Relaxed structures from a DFT study of Sc on Pb's site in Pb2ZrTiO6 (R3m)

They can include metastable forms and reference structures, such as a clean host or a free molecule. Learned potentials proposed many of the starting structures, and made any amorphous part.

A periodic cell (O36Pb11ScTi6Zr6, charge +1), relaxed in r2SCAN with forces of up to 0.18 eV/Å left:
60
Lattice="5.7339 -6.621 -4.7477 -2.867 8.2762 -4.7477 5.7339 6.621 4.7477" pbc="T T T"
O 3.047 0.072 -7.626
O 4.361 2.329 -7.634
Ti 2.866 1.648 -6.239
O 2.882 3.338 -5.4
O 5.761 -1.638 -5.312
O 4.284 0.863 -5.262
O 4.213 5.885 -5.323
O 7.058 5.805 -5.179
O 1.242 5.827 -5.134
Pb 5.702 3.288 -4.795
Sc -2.319 8.009 -4.413
Zr 5.654 -0.002 -3.864
Zr 8.594 4.914 -3.897
Zr 2.86 4.964 -3.914
O 7.518 8.931 -3.174
O 7.209 -0.905 -2.915
O 4.431 4.085 -2.931
O 4.394 8.918 -2.877
O 1.633 9.066 -2.872
O 4.186 -0.892 -2.757
O 5.815 1.734 -2.844
O 1.45 3.996 -2.814
O 7.172 4.008 -2.811
O 2.927 6.67 -2.819
Pb 5.993 -3.253 -2.548
Pb 8.446 1.676 -2.465
Pb 5.61 6.624 -2.491
Pb 2.698 1.733 -2.442
Pb 0.045 6.518 -2.427
Ti 2.898 -1.641 -1.511
Ti 8.675 -1.642 -1.488
Ti -0.026 3.281 -1.483
Ti 5.715 3.307 -1.499
Ti 2.864 8.284 -1.511
O 8.496 0.043 -0.619
O 4.246 2.497 -0.6
O 9.931 2.619 -0.591
O 5.753 4.956 -0.58
O 7.151 7.508 -0.604
O 3.019 9.968 -0.599
O 2.54 0.043 -0.538
O 1.333 2.466 -0.461
O 7.121 2.488 -0.48
O 4.292 7.415 -0.54
O 1.467 7.488 -0.525
O 4.067 12.721 -0.547
Pb 5.959 -0.013 -0.081
Pb 8.497 4.908 -0.109
Pb 2.775 5.029 -0.08
Pb 5.733 9.892 -0.04
Zr 8.759 1.612 0.864
Zr 3.007 1.672 0.876
Zr 5.681 6.61 0.861
O 7.216 5.673 1.789
O 4.485 10.764 1.811
O 2.728 3.362 1.948
O 4.223 5.664 1.912
O 5.78 8.339 1.922
O 8.485 3.331 2.004
Pb 5.931 3.397 2.235

A periodic cell (O36Pb11ScTi6Zr6, charge -1), relaxed in r2SCAN with forces of up to 0.18 eV/Å left:
60
Lattice="5.7339 -6.621 -4.7477 -2.867 8.2762 -4.7477 5.7339 6.621 4.7477" pbc="T T T"
O 4.212 2.304 -7.685
O 1.537 2.652 -7.512
Ti 2.853 1.674 -6.275
O 4.224 0.583 -5.362
O 7.071 5.499 -5.353
O 3.061 3.262 -5.268
O 1.373 5.614 -5.298
O 4.242 5.95 -5.279
O 5.904 -1.756 -5.232
Pb 2.909 -1.552 -4.814
Pb 5.737 3.361 -4.843
Sc 5.499 -6.1 -4.427
Zr 5.79 0.015 -3.885
Zr 2.846 4.92 -3.879
Zr 8.593 5.052 -3.918
O 8.359 6.9 -3.134
O 4.327 -1.02 -2.872
O 5.527 1.753 -2.883
O 4.487 4.271 -2.887
O 2.648 6.685 -2.875
O 1.592 -0.743 -2.824
O 7.358 -0.663 -2.773
O 1.451 3.896 -2.806
O 7.183 3.969 -2.841
O 4.278 8.846 -2.847
O 1.556 9.203 -2.847
Pb 2.876 1.613 -2.457
Pb 8.661 1.739 -2.502
Pb 5.699 6.595 -2.509
Pb 5.746 -3.172 -2.417
Pb 0.023 6.601 -2.432
Ti 2.831 -1.666 -1.528
Ti 8.671 -1.615 -1.5
Ti -0.014 3.27 -1.508
Ti 5.755 3.31 -1.549
Ti 2.889 8.273 -1.521
O 7.043 2.277 -0.553
O 4.126 2.632 -0.592
O 4.196 7.25 -0.553
O 7.154 7.444 -0.562
O 1.348 7.527 -0.556
O 4.274 12.428 -0.556
O 3.118 -0.054 -0.542
O 1.196 1.977 -0.545
O 10.052 2.381 -0.473
O 5.853 4.919 -0.53
O 3.046 9.874 -0.506
O 9.099 -0.075 -0.44
Pb 5.633 -0.081 -0.086
Pb 2.939 4.954 -0.091
Pb 5.665 10 -0.073
Zr 2.84 1.639 0.843
Zr 5.751 6.613 0.834
Zr 8.5 1.688 0.858
O 2.666 3.4 1.837
O 5.493 8.363 1.821
O 8.448 3.41 1.864
O 4.333 5.535 1.879
O 4.399 10.843 1.966
Pb 5.661 3.318 2.269

A periodic cell (O36Pb11ScTi6Zr6, atomic moments summing to 0.9 μB), relaxed in r2SCAN with forces of up to 0.23 eV/Å left:
60
Lattice="5.7339 -6.621 -4.7477 -2.867 8.2762 -4.7477 5.7339 6.621 4.7477" pbc="T T T"
O 3.117 0.313 -7.887
O 4.169 2.7 -7.57
Ti 2.848 1.656 -6.254
O 4.358 0.86 -5.382
O 2.703 3.259 -5.26
O 4.341 5.69 -5.3
O 7.216 5.866 -5.336
O 1.45 5.911 -5.244
O 5.564 -1.786 -5.144
Pb 5.801 3.391 -4.817
Sc 5.948 -6.076 -4.453
Zr 5.689 0.02 -3.885
Zr 2.832 4.902 -3.876
Zr 8.638 5.073 -3.892
O 5.893 1.795 -2.902
O 4.365 4.036 -2.873
O 7.027 4.306 -2.875
O 3.043 6.694 -2.879
O 7.299 8.97 -2.94
O 7.127 -0.969 -2.845
O 4.1 -0.649 -2.77
O 1.4 8.857 -2.826
O 4.147 9.191 -2.836
O 1.336 4.143 -2.737
Pb 5.812 -3.202 -2.454
Pb 8.66 1.641 -2.473
Pb 5.638 6.478 -2.507
Pb 0.034 6.716 -2.518
Pb 2.759 1.613 -2.433
Ti 8.648 -1.655 -1.509
Ti 2.839 -1.644 -1.483
Ti -0.018 3.314 -1.504
Ti 5.757 3.283 -1.538
Ti 2.871 8.282 -1.495
O 4.364 2.345 -0.583
O 7.283 2.623 -0.578
O 5.579 4.96 -0.567
O 1.505 7.268 -0.559
O 7.259 7.294 -0.593
O 4.383 12.121 -0.613
O 8.354 -0.042 -0.52
O 10.233 2.005 -0.536
O 1.373 2.326 -0.471
O 4.325 7.528 -0.547
O 2.711 9.89 -0.518
O 2.408 -0.069 -0.438
Pb 5.867 -0.132 -0.095
Pb 2.812 5.048 -0.071
Pb 8.58 4.966 -0.057
Pb 5.697 9.931 -0.052
Zr 5.719 6.596 0.837
Zr 8.63 1.634 0.862
Zr 2.985 1.711 0.86
O 8.75 3.417 1.826
O 5.864 8.352 1.826
O 2.948 3.439 1.87
O 7.135 5.593 1.881
O 4.094 5.906 1.886
O 4.275 10.616 1.951
Pb 5.861 3.31 2.288

A periodic cell (O36Pb11ScTi6Zr6, charge +1), relaxed in r2SCAN with forces of up to 0.31 eV/Å left:
60
Lattice="5.7339 -6.621 -4.7477 -2.867 8.2762 -4.7477 5.7339 6.621 4.7477" pbc="T T T"
O 4.167 2.524 -7.635
Ti 2.847 1.647 -6.248
O 2.727 3.343 -5.375
O 5.537 -1.668 -5.269
O 4.333 0.976 -5.289
O 7.27 5.928 -5.344
O 1.531 5.978 -5.333
O 4.434 5.625 -5.21
Pb 5.58 3.299 -4.855
Pb 2.954 -1.551 -4.845
Pb 2.911 8.179 -4.763
Zr 5.847 -0.055 -3.919
Zr 2.794 4.894 -3.858
Zr 8.51 4.979 -3.871
O 3.115 -3.137 -2.871
O 4.047 -0.47 -2.922
O 4.019 3.605 -2.862
O 6.863 4.177 -2.915
O 1.122 4.288 -2.891
O 1.46 8.88 -2.875
O 7.169 8.942 -2.875
O 7.149 -1.045 -2.774
O 5.663 1.665 -2.78
O 3.048 6.638 -2.838
O 8.704 6.699 -2.823
O 4.221 9.105 -2.85
Pb 5.689 -3.349 -2.45
Pb 8.838 1.674 -2.495
Pb -0.079 6.61 -2.499
Pb 5.641 6.817 -2.502
Sc 3.632 1.519 -2.224
Ti 2.832 -1.628 -1.504
Ti 8.57 -1.645 -1.479
Ti 0.099 3.284 -1.511
Ti 5.841 3.355 -1.487
Ti 2.84 8.315 -1.495
O 2.841 0.136 -0.705
O 1.555 2.626 -0.608
O 5.509 4.942 -0.551
O 2.783 9.955 -0.587
O 8.512 -0.03 -0.506
O 4.423 2.324 -0.533
O 10.145 2.325 -0.548
O 7.249 2.651 -0.54
O 1.493 7.383 -0.511
O 7.236 7.356 -0.52
O 4.341 7.572 -0.541
O 4.427 12.389 -0.462
Pb 2.987 4.95 -0.097
Pb 5.596 9.972 -0.065
Zr 2.868 1.642 0.861
Zr 8.603 1.723 0.864
Zr 5.786 6.642 0.87
O 3.084 3.398 1.865
O 7.133 5.565 1.908
O 4.148 5.885 1.874
O 5.746 8.392 1.885
O 4.179 10.567 1.891
Pb 5.626 3.394 2.262
Pb 5.672 6.641 4.674

A periodic cell (O36Pb11ScTi6Zr6, charge +1), relaxed in r2SCAN with forces of up to 0.24 eV/Å left:
60
Lattice="5.7339 -6.621 -4.7477 -2.867 8.2762 -4.7477 5.7339 6.621 4.7477" pbc="T T T"
O 4.083 2.626 -7.624
Ti 2.904 1.691 -6.229
O 4.383 0.948 -5.357
O 4.33 5.726 -5.284
O 1.474 5.946 -5.309
O 7.155 5.895 -5.287
O 5.731 -1.717 -5.188
O 2.725 3.32 -5.237
Pb 0.173 3.275 -4.822
Pb 5.847 3.405 -4.824
Zr 8.7 4.959 -3.876
Zr 5.599 0.075 -3.845
Zr 2.927 4.972 -3.822
O 2.953 -3.055 -2.923
O 0.409 1.74 -2.95
O 5.966 1.838 -2.884
O 1.266 4.332 -2.855
O 7.071 4.289 -2.865
O 8.639 6.741 -2.879
O 2.931 6.787 -2.867
O 4.1 9.306 -2.858
O 7.077 -0.902 -2.822
O 3.944 -0.323 -2.758
O 4.36 4.055 -2.775
O 1.385 8.98 -2.829
O 7.124 8.99 -2.809
Pb 8.483 1.706 -2.468
Pb 5.939 6.609 -2.533
Pb 0.151 6.712 -2.491
Pb 5.886 -3.325 -2.442
Sc 2.312 1.077 -2.245
Ti 2.892 -1.722 -1.501
Ti 8.596 -1.611 -1.481
Ti 0.001 3.349 -1.502
Ti 5.644 3.288 -1.519
Ti 2.883 8.287 -1.513
O 1.591 2.483 -0.743
O 7.284 2.643 -0.59
O 7.262 7.361 -0.557
O 2.67 9.968 -0.565
O 4.353 12.312 -0.595
O 2.623 0.009 -0.517
O 8.439 0.023 -0.498
O 4.44 2.351 -0.494
O 10.184 2.353 -0.54
O 5.794 4.965 -0.489
O 1.5 7.354 -0.548
O 4.339 7.624 -0.533
Pb 8.374 4.971 -0.202
Pb 5.777 0.025 -0.08
Pb 2.641 5.025 -0.064
Pb 11.406 0.018 -0.016
Zr 2.86 1.693 0.84
Zr 5.585 6.596 0.808
Zr 8.608 1.722 0.864
O 2.816 3.449 1.87
O 4.077 5.89 1.913
O 4.341 10.541 1.923
O 7.158 5.883 1.956
Pb 5.728 3.243 2.288

A periodic cell (O78Pb25ScTi13Zr13, charge +1), relaxed in r2SCAN:
130
Lattice="11.4679 -3.3105 4.7477 8.6009 1.6552 -9.4954 2.867 8.2762 9.4954" pbc="T T T"
O 9.912 2.555 -7.631
Ti 8.613 1.643 -6.244
O 7.272 0.709 -5.285
O 12.971 0.787 -5.255
O 10.132 0.981 -5.333
O 8.478 3.317 -5.349
Pb 11.427 3.246 -4.847
Zr 11.555 -0.064 -3.915
Zr 17.245 -0.005 -3.871
Zr 8.608 4.886 -3.837
O 18.676 -1.014 -2.876
O 15.628 -0.733 -2.875
O 9.776 -0.482 -2.932
O 17.335 1.746 -2.86
O 5.844 1.756 -2.865
O 12.68 4.123 -2.921
O 12.921 -1.029 -2.835
O 11.404 1.645 -2.777
O 9.836 3.633 -2.823
Pb 11.497 6.782 -2.46
Pb 14.503 1.604 -2.439
Sc 9.36 1.508 -2.194
Ti 14.357 -1.682 -1.488
Ti 5.851 3.266 -1.505
Ti 17.252 3.334 -1.484
Ti 11.586 3.356 -1.487
O 8.606 0.127 -0.702
O 2.809 -0.011 -0.555
O 14.264 -0.017 -0.551
O 15.868 2.368 -0.559
O 7.359 2.604 -0.643
O 12.994 2.593 -0.565
O 18.732 2.592 -0.564
O 11.349 4.951 -0.581
O 12.989 7.352 -0.553
O 10.127 7.558 -0.565
O 10.181 2.319 -0.523
O 4.438 2.368 -0.539
O 17.135 4.97 -0.549
Pb 5.732 0.001 -0.045
Pb 11.557 -0.034 0.001
Pb 17.186 -0.014 -0.046
Pb 8.613 4.945 -0.044
Pb 14.4 5.014 -0.016
Zr 2.899 1.666 0.875
Zr 8.627 1.65 0.884
Zr 14.367 1.667 0.892
Zr 11.486 6.615 0.884
Zr 17.242 6.627 0.902
O 7.04 0.85 1.838
O 18.402 0.95 1.838
O 11.62 -1.567 1.897
O 10.058 0.638 1.902
O 15.762 0.648 1.909
O 4.332 0.652 1.888
O 12.767 0.903 1.887
O 20.225 3.347 1.895
O 3.02 3.407 1.9
O 8.744 3.401 1.881
O 14.509 3.413 1.892
O 7.214 5.629 1.897
O 12.941 5.612 1.871
O 18.704 5.623 1.877
O 9.915 5.846 1.889
O 15.643 5.87 1.891
O 11.645 8.363 1.89
Pb 8.647 -1.618 2.315
Pb 14.445 -1.585 2.304
Pb 5.751 3.324 2.317
Pb 11.492 3.326 2.319
Pb 17.231 3.253 2.301
Pb 8.603 8.238 2.308
Pb 14.337 8.308 2.27
Ti 5.765 -0.003 3.251
Ti 11.503 0.017 3.267
Ti 8.622 4.959 3.263
Ti 14.363 4.95 3.257
Ti 20.088 4.962 3.256
O 10.136 -0.938 4.2
O 7.261 -0.717 4.174
O 13.013 -0.709 4.174
O 17.151 1.645 4.189
O 5.663 1.663 4.157
O 11.385 1.656 4.208
O 7.247 4.039 4.215
O 12.99 4.019 4.185
O 18.72 4.06 4.199
O 4.387 4.226 4.186
O 10.115 4.234 4.198
O 15.837 4.242 4.21
O 8.514 6.613 4.182
O 14.201 6.614 4.198
O 19.968 6.615 4.182
Pb 11.497 -3.301 4.711
Pb 8.628 1.678 4.718
Pb 14.37 1.653 4.711
Pb 5.775 6.615 4.712
Pb 17.291 6.557 4.705
Pb 11.461 6.661 4.684
Zr 5.731 3.283 5.633
Zr 11.497 3.331 5.648
Zr 17.228 3.282 5.625
Zr 8.648 8.287 5.645
O 7.186 2.307 6.643
O 15.647 2.541 6.643
O 9.908 2.552 6.633
O 5.873 5.022 6.644
O 11.716 5.121 6.619
O 17.39 5.061 6.62
O 4.321 7.249 6.64
O 10.025 7.204 6.628
O 7.045 7.469 6.618
O 12.941 2.333 6.661
Pb 8.549 5.019 7.037
Pb 11.481 -0.008 7.061
Pb 14.362 4.871 7.054
Ti 14.351 1.622 8.026
Ti 5.756 6.638 8.004
Ti 11.479 6.633 7.986
O 14.239 3.292 8.942
O 7.249 5.878 8.936
O 13.005 5.947 8.906
O 18.725 5.873 8.922
O 13.011 0.671 8.991
O 15.879 5.663 8.953
O 10.145 5.791 8.979
Pb 11.486 3.242 9.484
Zr 14.359 4.984 10.37
O 12.81 4.142 11.372
O 8.719 6.707 11.415

A periodic cell (O36Pb11ScTi6Zr6, charge +1), relaxed in r2SCAN with forces of up to 0.29 eV/Å left:
60
Lattice="5.7339 -6.621 -4.7477 -2.867 8.2762 -4.7477 5.7339 6.621 4.7477" pbc="T T T"
O 4.082 2.65 -7.641
Ti 2.887 1.691 -6.245
O 4.386 0.968 -5.377
O 2.729 3.342 -5.253
O 4.323 5.751 -5.294
O 7.15 5.904 -5.302
O 1.467 5.961 -5.319
O 5.729 -1.702 -5.192
Pb 0.175 3.295 -4.83
Pb 5.857 3.413 -4.843
Zr 5.589 0.087 -3.861
Zr 8.701 4.984 -3.889
Zr 2.913 4.988 -3.836
O 0.393 1.752 -2.96
O 2.948 -3.04 -2.94
O 5.943 1.863 -2.901
O 1.269 4.339 -2.863
O 7.08 4.306 -2.877
O 2.938 6.809 -2.886
O 8.656 6.761 -2.886
O 4.092 9.327 -2.868
O 7.085 -0.853 -2.833
O 3.932 -0.31 -2.775
O 4.376 4.118 -2.779
O 1.377 8.992 -2.841
O 7.129 9.022 -2.813
Pb 5.884 -3.336 -2.46
Pb 8.464 1.706 -2.478
Pb 5.889 6.57 -2.54
Pb 0.129 6.75 -2.503
Sc 2.3 1.087 -2.26
Ti 2.892 -1.709 -1.522
Ti 8.585 -1.6 -1.495
Ti 5.644 3.298 -1.537
Ti -0.005 3.366 -1.515
Ti 2.881 8.31 -1.525
O 1.585 2.492 -0.759
O 7.284 2.657 -0.605
O 1.495 7.372 -0.561
O 4.335 7.623 -0.554
O 2.669 9.982 -0.572
O 4.351 12.323 -0.613
O 2.629 0.027 -0.528
O 8.444 0.039 -0.509
O 4.445 2.384 -0.497
O 10.184 2.371 -0.549
O 5.809 4.99 -0.513
O 7.268 7.383 -0.549
Pb 8.371 4.969 -0.235
Pb 5.764 0.033 -0.094
Pb 2.628 5.053 -0.074
Pb 11.389 0.036 -0.022
Zr 2.855 1.713 0.821
Zr 5.579 6.61 0.799
Zr 8.604 1.727 0.854
O 2.794 3.465 1.858
O 4.077 5.895 1.899
O 4.34 10.566 1.916
O 7.141 5.898 1.96
Pb 5.725 3.283 2.279

A periodic cell (O78Pb25ScTi13Zr13, charge +1), relaxed in r2SCAN:
130
Lattice="11.4679 -3.3105 4.7477 8.6009 1.6552 -9.4954 2.867 8.2762 9.4954" pbc="T T T"
O 9.859 2.589 -7.634
Ti 8.594 1.688 -6.257
O 7.252 0.728 -5.341
O 12.95 0.745 -5.292
O 10.111 0.986 -5.347
O 8.449 3.334 -5.312
Pb 11.487 3.326 -4.79
Zr 17.168 0.012 -3.858
Zr 11.379 0.048 -3.842
Zr 8.604 4.927 -3.843
O 18.627 -0.973 -2.866
O 15.577 -0.76 -2.877
O 6.182 1.733 -2.926
O 11.72 1.813 -2.899
O 17.337 1.776 -2.852
O 10.06 3.969 -2.863
O 12.844 -0.941 -2.843
O 9.703 -0.352 -2.793
O 12.753 4.271 -2.839
Pb 14.227 1.665 -2.444
Pb 11.461 6.543 -2.446
Sc 8.115 1.097 -2.186
Ti 14.327 -1.629 -1.492
Ti 5.753 3.313 -1.504
Ti 11.384 3.254 -1.493
Ti 17.179 3.297 -1.48
O 7.3 2.457 -0.703
O 14.194 0.016 -0.571
O 4.409 2.334 -0.583
O 10.071 2.28 -0.616
O 18.689 2.613 -0.555
O 17.064 4.985 -0.563
O 12.93 7.34 -0.587
O 2.714 -0.005 -0.537
O 8.378 -0.013 -0.511
O 15.833 2.412 -0.515
O 12.936 2.574 -0.545
O 11.292 4.936 -0.543
O 10.049 7.544 -0.547
Pb 17.255 0.014 -0.053
Pb 8.649 5.015 -0.054
Pb 5.642 -0.03 -0.004
Pb 11.452 0.034 -0.049
Pb 14.305 4.9 -0.026
Zr 14.347 1.633 0.898
Zr 2.853 1.692 0.874
Zr 8.581 1.677 0.896
Zr 11.489 6.632 0.868
Zr 17.169 6.617 0.899
O 11.577 -1.559 1.91
O 15.786 0.558 1.88
O 4.274 0.668 1.904
O 10.035 0.682 1.894
O 6.98 0.937 1.896
O 12.748 0.886 1.89
O 18.43 0.989 1.876
O 3.01 3.439 1.884
O 14.416 3.39 1.894
O 20.185 3.402 1.881
O 8.691 3.453 1.854
O 12.906 5.636 1.901
O 18.626 5.608 1.872
O 7.21 5.722 1.942
O 15.61 5.84 1.921
O 9.883 5.906 1.879
O 11.579 8.392 1.866
Pb 8.589 -1.634 2.312
Pb 14.235 -1.636 2.305
Pb 5.72 3.318 2.312
Pb 11.544 3.325 2.305
Pb 17.272 3.348 2.292
Pb 8.689 8.256 2.269
Pb 14.34 8.331 2.322
Ti 8.601 4.962 3.247
Ti 5.721 0.015 3.27
Ti 11.445 0.027 3.264
Ti 14.341 4.989 3.278
Ti 20.079 4.992 3.252
O 10.076 -0.888 4.205
O 7.211 -0.702 4.194
O 12.954 -0.713 4.181
O 17.14 1.584 4.243
O 5.593 1.681 4.199
O 11.357 1.673 4.214
O 12.957 4.037 4.189
O 18.68 4.045 4.181
O 7.246 4.068 4.194
O 15.795 4.211 4.202
O 4.366 4.282 4.19
O 10.114 4.255 4.159
O 8.606 6.63 4.237
O 19.947 6.639 4.182
O 14.181 6.625 4.25
Pb 11.371 6.678 4.641
Pb 11.461 -3.282 4.702
Pb 8.622 1.666 4.725
Pb 14.339 1.725 4.714
Pb 5.633 6.602 4.705
Pb 17.123 6.678 4.726
Zr 5.723 3.315 5.636
Zr 17.238 3.325 5.63
Zr 11.467 3.358 5.63
Zr 8.507 8.267 5.583
O 7.212 2.383 6.643
O 12.925 2.38 6.637
O 9.902 2.588 6.639
O 15.622 2.586 6.629
O 5.886 5.09 6.624
O 17.228 5.087 6.632
O 11.571 5.199 6.58
O 4.317 7.308 6.621
O 10.07 7.533 6.71
O 7.01 7.559 6.674
Pb 14.493 4.913 7.031
Pb 11.438 0.042 7.05
Pb 8.484 4.881 7.062
Ti 14.319 1.669 8.003
Ti 11.446 6.526 8.021
Ti 5.708 6.632 8.009
O 12.952 0.771 8.941
O 14.259 3.329 8.94
O 10.079 5.692 8.943
O 15.822 5.71 8.943
O 12.948 5.938 8.928
O 7.19 5.897 8.957
O 18.68 5.937 8.953
Pb 11.437 3.237 9.474
Zr 14.307 4.978 10.383
O 12.725 4.211 11.378
O 8.711 6.72 11.401

A periodic cell (O36Pb11ScTi6Zr6, charge +1), relaxed in HSE06 with forces of up to 0.12 eV/Å left:
60
Lattice="5.7339 -6.621 -4.7477 -2.867 8.2762 -4.7477 5.7339 6.621 4.7477" pbc="T T T"
O 4.188 2.479 -7.661
Ti 2.841 1.648 -6.237
O 2.756 3.345 -5.394
O 7.233 5.872 -5.358
O 5.582 -1.655 -5.289
O 4.305 0.949 -5.315
O 1.495 5.936 -5.347
O 4.411 5.656 -5.236
Pb 2.959 -1.541 -4.787
Pb 5.574 3.29 -4.818
Pb 2.918 8.163 -4.711
Zr 5.865 -0.061 -3.915
Zr 8.494 4.986 -3.865
Zr 2.787 4.885 -3.846
O 3.074 -3.138 -2.878
O 4.087 -0.497 -2.935
O 4.023 3.606 -2.894
O 6.881 4.14 -2.921
O 1.136 4.249 -2.895
O 3.009 6.63 -2.852
O 1.484 8.917 -2.885
O 7.187 8.987 -2.884
O 4.24 9.077 -2.869
O 7.188 -1.015 -2.799
O 5.661 1.656 -2.789
O 8.645 6.702 -2.838
Pb 8.852 1.687 -2.464
Pb -0.092 6.603 -2.464
Pb 5.63 6.841 -2.467
Pb 5.684 -3.349 -2.418
Sc 3.684 1.493 -2.224
Ti 2.826 -1.628 -1.494
Ti 8.562 -1.64 -1.465
Ti 0.109 3.279 -1.491
Ti 5.861 3.357 -1.472
Ti 2.834 8.321 -1.476
O 2.885 0.133 -0.717
O 4.402 2.36 -0.558
O 10.115 2.373 -0.563
O 1.507 2.596 -0.6
O 5.558 4.944 -0.575
O 4.317 7.547 -0.561
O 2.804 9.949 -0.598
O 8.553 -0.04 -0.525
O 7.232 2.621 -0.549
O 1.471 7.424 -0.527
O 7.21 7.403 -0.535
O 4.396 12.439 -0.494
Pb 11.412 0.033 -0.027
Pb 3.01 4.937 -0.037
Pb 5.581 9.969 -0.019
Zr 2.877 1.629 0.861
Zr 8.607 1.727 0.872
Zr 5.789 6.646 0.881
O 3.049 3.384 1.848
O 7.164 5.617 1.884
O 4.184 5.839 1.859
O 5.7 8.394 1.877
O 4.188 10.612 1.861
Pb 5.617 3.407 2.285

A periodic cell (O36Pb11ScTi6Zr6, net moment 1 μB), relaxed in HSE06 with forces of up to 0.10 eV/Å left:
60
Lattice="5.7339 -6.621 -4.7477 -2.867 8.2762 -4.7477 5.7339 6.621 4.7477" pbc="T T T"
O 4.172 2.49 -7.652
Ti 2.848 1.65 -6.244
O 2.749 3.342 -5.38
O 7.262 5.913 -5.389
O 5.554 -1.676 -5.292
O 4.313 0.937 -5.336
O 1.51 5.943 -5.347
O 4.442 5.634 -5.211
Pb 2.931 -1.58 -4.803
Pb 5.621 3.314 -4.819
Pb 2.931 8.173 -4.698
Zr 5.852 -0.08 -3.922
Zr 2.792 4.881 -3.853
Zr 8.518 5 -3.893
O 6.877 4.279 -2.991
O 3.099 -3.137 -2.896
O 4.066 -0.5 -2.933
O 4.018 3.598 -2.869
O 1.147 4.263 -2.891
O 8.664 6.715 -2.851
O 1.449 8.873 -2.883
O 7.204 9.003 -2.886
O 4.187 9.135 -2.868
O 7.145 -1.029 -2.769
O 5.668 1.64 -2.823
O 3.036 6.621 -2.837
Pb -0.097 6.622 -2.461
Pb 5.68 -3.364 -2.423
Pb 8.817 1.695 -2.443
Pb 5.678 6.709 -2.426
Sc 3.693 1.489 -2.197
Ti 2.838 -1.626 -1.503
Ti 8.565 -1.639 -1.472
Ti 0.107 3.265 -1.502
Ti 5.845 3.312 -1.528
Ti 2.84 8.314 -1.475
O 2.848 0.11 -0.719
O 10.134 2.348 -0.573
O 1.5 2.588 -0.597
O 7.297 2.595 -0.561
O 5.483 5.087 -0.588
O 2.751 9.962 -0.615
O 8.541 -0.045 -0.516
O 4.351 2.319 -0.504
O 1.481 7.394 -0.527
O 7.218 7.414 -0.531
O 4.306 7.621 -0.538
O 4.413 12.416 -0.519
Pb 3.062 4.936 -0.064
Pb 11.404 0.053 -0.029
Pb 5.595 9.93 -0.015
Zr 2.877 1.635 0.866
Zr 8.586 1.709 0.875
Zr 5.777 6.624 0.873
O 3.05 3.383 1.869
O 7.142 5.582 1.879
O 4.145 5.876 1.864
O 5.736 8.407 1.866
O 4.183 10.594 1.854
Pb 5.635 3.387 2.268

A periodic cell (O36Pb11ScTi6Zr6, charge +1), relaxed in DD-RSH-CAM with forces of up to 0.14 eV/Å left:
60
Lattice="5.7339 -6.621 -4.7477 -2.867 8.2762 -4.7477 5.7339 6.621 4.7477" pbc="T T T"
O 4.209 2.446 -7.667
Pb 2.815 4.924 -7.116
Ti 2.833 1.649 -6.251
O 2.797 3.336 -5.401
O 7.208 5.833 -5.364
O 5.614 -1.648 -5.303
O 4.278 0.926 -5.33
O 4.387 5.689 -5.26
O 1.463 5.901 -5.35
Pb 2.962 -1.529 -4.752
Pb 5.554 3.28 -4.782
Pb 2.922 8.15 -4.685
Zr 5.893 -0.066 -3.913
Zr 8.47 4.993 -3.855
Zr 2.772 4.875 -3.842
O 3.035 -3.129 -2.88
O 4.128 -0.521 -2.937
O 4.045 3.62 -2.912
O 6.895 4.11 -2.909
O 1.15 4.199 -2.888
O 2.974 6.629 -2.87
O 8.603 6.72 -2.858
O 1.515 8.954 -2.896
O 4.261 9.033 -2.874
O 7.213 9.03 -2.896
O 7.241 -0.989 -2.82
O 5.65 1.652 -2.802
Pb 8.861 1.692 -2.434
Pb -0.107 6.601 -2.432
Pb 5.62 6.863 -2.433
Sc 3.714 1.465 -2.23
Ti 2.82 -1.628 -1.497
Ti 8.561 -1.643 -1.465
Ti 0.11 3.276 -1.48
Ti 5.87 3.351 -1.459
Ti 2.82 8.326 -1.48
O 2.929 0.132 -0.728
O 4.384 2.387 -0.586
O 10.091 2.411 -0.57
O 1.473 2.566 -0.586
O 5.591 4.937 -0.575
O 1.442 7.454 -0.551
O 4.291 7.526 -0.572
O 2.829 9.945 -0.602
O 8.592 -0.042 -0.541
O 7.223 2.596 -0.547
O 7.185 7.443 -0.55
O 4.367 12.469 -0.527
Pb 11.414 0.037 -0.003
Pb 3.04 4.91 -0.01
Pb 5.548 9.982 0.009
Zr 2.877 1.621 0.854
Zr 8.6 1.736 0.876
Zr 5.787 6.652 0.882
O 3.036 3.373 1.836
O 4.198 10.654 1.842
O 7.212 5.689 1.869
O 4.219 5.789 1.853
O 5.65 8.399 1.879
Pb 5.604 3.411 2.318
